We ran HSE06 on Fe3Pt (space group R-3m) and found that its calculated band gap is 0.00 eV.
We ran PBEsol on Fe substituting for Ni in Co4NiAg3 (space group Pmm2) (1 in 4) and found that its substitution energy is -0.13 eV.
We ran LDA on a neutral Mo antisite on the Al site (next to 4 Al, 2 Mo and 6 Ti) in Al$_3$MoTi$_4$ (space group Cm) (32-atom cell) and found that its density of states within about 0.4 eV of the Fermi level is 0.894 states/eV per atom.
When V2MnSi6 (space group C222) is calculated with BEEF-vdW, the density of states within about 0.4 eV of the Fermi level is 0.411 states/eV per atom, the spin polarisation near the Fermi level is -18.31 % and the largest spin moment on one atom is 0.584 μB.
When a neutral Se antisite on the S site (site 1 of 2) in Cd$_5$S$_2$SeTe$_2$ (space group Cm) (30-atom cell) is calculated with GW (G0W0@r2SCAN), the calculated widest gap near the Fermi level is 1.157 eV and the calculated gap between filled and empty levels is 1.157 eV.
We ran PBEsol on ZnNiRuHf (space group Pmmm) and found that its density of states within about 0.4 eV of the Fermi level is 0.261 states/eV per atom, its shear modulus (Hill average) is 80.42 GPa, its Young's modulus (Hill average) is 211.4 GPa and its Poisson's ratio (Hill average) is 0.314.
When Mo substituting for Ga in chalcopyrite GaAgSe$_2$ (1 in 10) is calculated with r2SCAN, the net spin moment of the cell is 1.022 μB and the largest spin moment on one atom is 0.786 μB.
We ran PET-MAD-S 1.6 (machine-learned potential) on AgK$_2$Fr$_3$P$_2$ (space group R$\bar{3}$m) and found that its bulk modulus is 22 GPa.
We ran vdW-DF-C09 on the (10-10) surface of Hf2ZrMo3N6 (space group P-62m) (4.4 Å film) and found that its calculated band gap is 0.00 eV.
We ran PBEsol on Li$_6$NCl$_3$ (space group P$\bar{3}$m1) and found that its bulk modulus is 39 GPa.
When ZnO$_2$ (space group Pa$\bar{3}$) is calculated with PBEsol+U, the calculated band gap is 2.62 eV. Experiment gives ZnO2 (Pa-3) a band gap of 4.6 eV (nanostructure, optical absorption).
When Pd$_3$K$_2$Te$_4$ (space group Fmmm) is calculated with optB88-vdW, the volume is 30.4 Å³ per atom.
We ran HSEsol on In substituting for Ge in ZnYGeN$_3$ (space group Cc) (1 in 6) and found that its calculated widest gap near the Fermi level is 2.205 eV, its calculated gap between filled and empty levels is 0.865 eV, its net spin moment of the cell is 1 μB and its largest spin moment on one atom is 0.364 μB.
When PdCs$_2$H$_2$ (space group Pnnm) is calculated with r2SCAN (remark: doubtful), the hole mass (harmonic mean over directions) is 1.842 m_e.
When the (100) surface plane of GaPtLa$_2$ (space group P2$_1$/m) (11.4 Å film) is calculated with r2SCAN+SOC, the calculated band gap is 0.00 eV.
When a (010) thin film of Cu$_5$Sb (about 8 Å thick, with Pb for the outermost Sb) is calculated with r2SCAN (remark: doubtful), the density of states within about 0.2 eV of the Fermi level is 0.304 states/eV per atom.